Calculated properties

compound	symmetry	expt.	method	volume [Å³/atom]
VAgO3	R-3, rhombohedral	VAgO3 (C2/c): volume = 14.08 Å³/atom (diffraction)	DFT-r2SCAN	12
CdTl6Cl8	Fm-3m, cubic	-	r2SCAN+rVV10	33
RbHgI3·H2O	Cc, monoclinic	-	r2SCAN+rVV10	29
YIr3Zn2	P6/mmm	-	DFT-r2SCAN	17
AlGaMgTe4	I-4, tetragonal	-	r2SCAN+rVV10	32
Y2AtBr2	C2/m, monoclinic	-	r2SCAN+rVV10	32
PbCeBa	P4/nmm, tetragonal	-	DFT-r2SCAN	40
In2Mg2NaCl7	C2/m, monoclinic	-	r2SCAN+rVV10	26
Zn2PtCr	Fm-3m, cubic	-	DFT-r2SCAN	14
In2PbI2Cl2	C2/m, monoclinic	-	r2SCAN+rVV10	35
Nb2Ca4O9	P-1, triclinic	-	DFT-r2SCAN	13
YLaC	P3m1, trigonal	-	r2SCAN+rVV10	25
InPd3Sb8	R-3, rhombohedral	-	r2SCAN+rVV10	24
Zn2Ni5Nb	I4/mmm, tetragonal	-	DFT-r2SCAN	12
HfBaTe3	Pnma, orthorhombic	-	r2SCAN+rVV10	33
Cu2Mn(AsO4)2	P-1	-	r2SCAN+U	12